DFT results

Calculations on AgCrTe2 (space group R-3m) with PBEsol yield a lowest optical phonon at the zone centre (negative if imaginary) of 43.69 cm⁻¹.

Calculations on ordered Cd0.75Hg0.25S (space group Amm2) ((010) in-plane biaxial strain of +0.75%) with PBEsol yield a hole mass (harmonic mean over directions) of 0.253 m_e, a median energy of the optical transitions of 4.709 eV, an energy relative to the unstrained cell of 0.623 meV/atom and a mean in-plane stress, positive in tension of 0.586 GPa.

With HSE06, we obtain for VSn2S6 (space group R-3) (remark: doubtful: it includes the strain energy of another functional's geometry) an energy of formation of -0.5 eV/atom.

Calculations on La3NbO7 (space group Cmcm) with r2SCAN yield a volume of 15 Å³/atom. In the lab, it shows a volume of 15.01 Å³/atom (diffraction).

With HISS, we obtain for Ti2MnFe (space group Fm-3m) a density of states within about 0.4 eV of the Fermi level of 0.460 states/eV per atom, a spin polarisation near the Fermi level of 5.18 % and a largest spin moment on one atom of 0.748 μB.

Calculations on a sheet of ScAlCl6 (+1.5% biaxial strain in its plane) with LDA yield an electron affinity of 4.6 eV.

Calculations on Mg2Pd6B (space group Fm-3m) with PBEsol yield a volume of 14 Å³/atom.

With PBEsol, we obtain for MgCd6S7 (space group R3m) (-0.75% biaxial strain in the (0001) plane) a mean electron mass of 0.14 m_e.

With WC, we obtain for Y3Mn2In3 (space group P-62m) a net moment of 0.7 μB/atom.

With MACE-MPA-0+D3(BJ) (machine-learned potential), we obtain for In2SnS (space group I-42d) a shear modulus (Hill average) of 12.89 GPa, a Young's modulus (Hill average) of 35.63 GPa, an elastic constant C11 of 59.68 GPa, an elastic constant C12 of 47.69 GPa, an elastic constant C13 of 42.55 GPa and an elastic constant C33 of 65.96 GPa.

With LDA, we obtain for ScICl (space group P1) (-1.5% biaxial strain in the (001) plane) (remark: doubtful: the average over energy may be far from the value at the Fermi level itself, and can even change the other way) a density of states within about 0.4 eV of the Fermi level of 0.696 states/eV per atom.

With PET-OMat-S (machine-learned potential), we obtain for Mo3TaC2N2 (space group R-3m) a lowest optical phonon at the zone centre (negative if imaginary) of 22.58 cm⁻¹.

With HSE06, we obtain for Cd3In (space group Pm-3m) (+2.4% biaxial strain in the (001) plane) a density of states within about 0.2 eV of the Fermi level of 0.304 states/eV per atom and a mean Fermi velocity of 15.86 10⁵ m/s.

With SevenNet-0 (machine-learned potential), we obtain for Tl3AsS3 (space group R3m) (+1.6% biaxial strain in the (0001) plane) (remark: doubtful: it relaxed to a cell whose proportions differ from the given one's by over 8%) a volume of 30 Å³/atom. As measured, unstrained Tl3AsS3 (R3m) has a volume of 26.41 Å³/atom (diffraction).

With PBEsol, we obtain for ZrZnInAl (space group Pmmm) a transverse speed of sound in a polycrystal of 3.148 km/s and an elastic Debye temperature of 396.4 K.

With PBEsol+D3(BJ), we obtain for KGaPbS4 (space group I-4) (remark: doubtful) a hole mass (harmonic mean over directions) of 1.978 m_e.